Simulation summary

Within DFT (r2SCAN), MnRh4Au (space group P-1) is found to have a density of electronic states g(E) within roughly 0.4 eV on either side of the Fermi level of 1.222 states/eV per atom, a spin polarization ratio near the Fermi energy of 0.10 % and a maximum spin magnetic moment on a single atom of 3.933 μB.
Within hybrid DFT (HSE06), HgMg5Se4Te2 (space group P3m1) is found to have a mass per unit volume of 4.249 g cm⁻³, a mean nearest-neighbor separation of 2.614 Å, an a of 4.363 Å, a c of 21.17 Å and an average Hg-site bond length (3 nearest neighbors) of 2.680 Å.
When NbSi2 (P6222) is measured, the volume is 14.60 Å³/atom (diffraction). C11b NbSi2 (space group I4/mmm) was studied in DFT (LDA), where its atomic volume equals 14 A^3/atom.
Within DFT (r2SCAN), Hf5SnSi2 (space group I4/mcm) is found to have a formation energy of -0.7 eV atom⁻¹.
Within SOGGA, Mn3PtPdNi7 (space group Pmmm) (at 6 GPa) is found to have an atomic volume of 11 A^3/atom.
Within optB86b-vdW, Ti8Al4CN3 (space group P-3m1) ([1-100] axis strained uniaxially by -2%) is found to have a density of electronic states g(E) within roughly 0.4 eV on either side of the Fermi level of 0.444 states/eV per atom.
W2Ge (space group P-31m) was studied in DFT (PBEsol), where its density of electronic states g(E) within roughly 0.2 eV on either side of the Fermi level equals 0.514 states/eV per atom.
Within r2SCAN+D3(BJ), CO2 (space group Pa-3) (at 4 GPa) (remark: doubtful: two programs disagree under rVV10) is found to have a hole conductivity effective mass (directional harmonic mean) of 3.268 m_0.